First-principles data

- orthorhombic SnZrNb₂O₈ (Pmm2, No. 25): GGA-PBEsol ρ 6.627 g/cm^3, average nearest-neighbor distance ⟨dNN⟩ 2.040 Å, unit cell dimension a 3.538 Å, unit-cell edge length b 3.554 Å, c lattice constant 10.44 Å, average Nb-site bond length (4 nearest neighbors) 2.022 Å
- monoclinic AuCuMn₂Sb₂ (Cm, No. 8), uniaxial [001] strain of -0.5%: GGA-PBE longest Mn–neighbour distance in the first coordination sphere 3.267 Å, mean transverse normal strain 0.195 %
- orthorhombic HfW₂TiO₈ (Cmmm, No. 65), uniaxial [001] strain of +0.5%: r2SCAN+rVV10 calculated energy gap 0.00 eV
- PbSnSSe (P4/mmm): GGA-PBE unit cell dimension a 4.280 Å, c lattice constant 6.032 Å, ρ 6.567 g/cm^3, average nearest-neighbor distance ⟨dNN⟩ 3.016 Å
- NaKHgTe2 (P-4m2), on the lattice of NaAgHgTe2: AM05 calculated energy gap 0.43 eV
- Ba3Cr4O9 (R-3): PBE+U maximum site-projected spin moment 2.910 μB
- trigonal Co₂NI (P3m1, No. 156): PET-OMat-S (machine-learned potential) (remark: without LO-TO splitting) top zone-centre optical mode 641 cm⁻¹
- Pd₂TeSeS₂, 2D sheet, under an in-plane biaxial strain of -1%: PET-OMat-S (machine-learned potential) E(ε) − E(0) 1.926 meV atom⁻¹, mean in-plane stress (σxx + σyy)/2 (negative in compression) -0.568 N/m
- cubic MgAgZn₂ (Fm-3m, No. 225): PET-OMat-S (machine-learned potential) elastic constant C11 61.28 GPa, elastic constant C12 72.11 GPa, elastic constant C44 50.52 GPa
- trigonal Ta₂NbCo₉ (P-3m1, No. 164), uniaxial [11-20] strain of +3%: GGA-PBEsol average DOS within approximately ±0.4 eV of the Fermi level 1.119 states/eV per atom, E(ε) − E(0) 11.51 meV atom⁻¹, longitudinal stress in uniaxial tension (+) or compression (−) 10.31 GPa
- hexagonal ErSi₂ (P6/mmm, No. 191), biaxially strained by -3% in the (0001) plane: LDA spin polarization ratio near the Fermi energy -83.39 %, maximum site-projected spin moment 2.520 μB
- α-SnSe: rev-vdW-DF2 V/N 27.4 Å³ per atom; vs experiment: SnSe (Fm-3m): volume 27.27 Å³/atom (diffraction)
- hexagonal InGaS₂ (P-6m2, No. 187), biaxially strained by +1.5% in the (0001) plane: PBE+D3(BJ) E(ε) − E(0) 3.177 meV atom⁻¹, average in-plane stress (σxx + σyy)/2 (tensile > 0) 1.540 GPa
- tetragonal Pt₃Fe (P4/mmm, No. 123): LDA V/N 14.0 Å³ per atom; vs experiment: Pt3Fe (Pm-3m): volume 14.42 Å³/atom (diffraction)
- trigonal SnO₂ (P3₂21, No. 154): GGA-PBE one-third of the trace of the high-frequency dielectric tensor 4.235, long-wavelength index of refraction (isotropic average) 2.058; vs experiment: SnO2 (P42/mnm): refractive index 1.997 (at 589 nm); SnO2 (rutile, P42/mnm): electronic permittivity 3.92 (low temperature)
- orthorhombic W₃MoO₁₂ (Pmm2, No. 25), (001) biaxial strain, ε∥ = +2.25%, ε⊥ = 0: PET-MAD-S 1.6 (machine-learned potential) E(ε) − E(0) 19.55 meV atom⁻¹, average in-plane stress (σxx + σyy)/2 (tensile > 0) 9.627 GPa